rocksalt TlCl (space group #225) / GGA-PBE / bulk modulus B: 18 GPa [expt.: TlCl (Pm-3m): bulk modulus = 23.6 GPa]
zincblende CdTe, +1.5% biaxial strain parallel to (111) / HSE / calculated E_g (direct): 1.275 eV [expt.: unstrained CdTe (sphalerite, F-43m): band gap = 1.5 eV (at Γ)]
rocksalt CaSe / LAK / cell volume per atom: 26.8 Å³ per atom
InGa2AlP4 (space group #111) / LDA / cell volume per atom: 21.0 Å³ per atom
Al3BN2P2 (space group P-4m2), +2.4% uniaxial strain along [001] / GGA-PBEsol / cell volume per atom: 13.0 Å³ per atom
hexagonal Na3P (space group P63/mmc), +2% biaxial strain in the (0001) plane / r²SCAN / cell volume per atom: 24.0 Å³ per atom [expt.: unstrained Na3P (P63/mmc): volume = 23.32 Å³/atom (165 K, diffraction)]
YTlSe2 (space group R-3m) / PET-OMAD-S (machine-learned potential) / directionally averaged lattice thermal conductivity κ_L at room temperature: 1.239 W m-1 K-1 / basal-plane (⊥ c) lattice thermal conductivity at room temperature: 1.308 W m-1 K-1 / c-axis lattice thermal conductivity at room temperature: 1.100 W m-1 K-1 / average lattice thermal conductivity of the isotopically pure crystal at room temperature: 1.243 W m-1 K-1
KAgBr2 (space group #123) / LDA / calculated band gap: 0.77 eV